First-principles data

At the mBEEF level, a neutral Cs monovacancy (VCs) in cubic Cs₂SrCdCl₆ [Fm3̄m] (30-atom supercell, elemental reference states) (remark: doubtful: it includes the strain energy of another functional's geometry) shows an E_form of 6.2 eV.
According to hybrid DFT (HSE06), Ta substituting for Nb (TaNb) in L12 NbRu₃ [Pm3̄m] (1 of 8 replaced) has an energy of substitution of -0.2 eV.
According to DFT (r2SCAN), the (101) tetragonal Sc₃Rh₂Al surface [P4/mmm] (12.3 Å thick film) (remark: doubtful) has a D(E) averaged from about 0.2 eV below to about 0.2 eV above EF of 0.598 states/eV per atom.
At the DFT (PBEsol) level, monoclinic Ba₂Ga₂SnGeSb₆ [Pm] shows a D(E) averaged from about 0.4 eV below to about 0.4 eV above EF of 0.257 states/eV per atom and an E_mix (ref. BaGaSnSb₃ and BaGaGeSb₃, both P21/m) of 0.690 meV/atom.
At the BLYP level, the (001) surface of La2In [Pnma] (14.6 Å film) shows a WF of 2.3 eV.
At the hybrid DFT (HSE06) level, the (110) tetragonal ZrTi₂C₃ surface [I4/mmm] (6.7 Å thick film) shows a D(E) averaged from about 0.2 eV below to about 0.2 eV above EF of 0.129 states/eV per atom.
According to AM05, the (101) tetragonal VWSn surface [I4/mmm] (9.4 Å thick film) has a D(E) averaged from about 0.2 eV below to about 0.2 eV above EF of 0.983 states/eV per atom.
According to HSE06+D3, a sheet of Mo2SSe2Te [Cm] (1 layer) has a computed Eg of 1.9 eV.
At the DFT (PBEsol) level, cubic V₄CuTe₈ [F4̄3m] shows a formation energy of -0.3 eV atom⁻¹.
At the MEAM (force field) level, the (110) tetragonal VPt₈ surface [I4/mmm] (11.7 Å thick film) shows a surface energy per unit area of 2.4 J/m2.
At the DFT (LDA) level, the (110) surface of MnRh2Ga [Fm-3m] (4.2 Å film) (remark: doubtful) shows a net spin moment of 1.0 μ_B/atom.
At the rVV10 level, rhombohedral SiBiTe₃ [R3̄] shows a computed lowest direct bandgap of 0.447 eV. When it is measured, the band gap is 0.25 eV (infrared absorption edge).
According to hybrid DFT (HSE06), trigonal Ag₂Cu₇ [P3̄1m] has a computed Eg of 0.0 eV.
At the DFT (r2SCAN) level, S substituting for I (SI) in trigonal ThPbI₆ [P3̄1c] (1 of 24 replaced) shows an a of 7.695 Å, a lattice parameter c of 14.20 Å, an average distance from the dopant site to its 2 nearest neighbors of 2.615 Å and a relative change in mean atomic volume of -2.059 %.
At the DFT (r2SCAN) level, hexagonal Cu₃P [P6₃cm] shows an a of 6.909 Å and a lattice parameter c of 7.131 Å. In the lab, it shows a = 6.95, c = 7.12 Å (hexagonal).
At the MS1 level, a neutral Al antisite on the Si site (AlSi) in trigonal LaAl₂Si₂ [P3̄m1] (periodic cell with 45 atoms) shows a D(E) averaged from about 0.4 eV below to about 0.4 eV above EF of 0.319 states/eV per atom.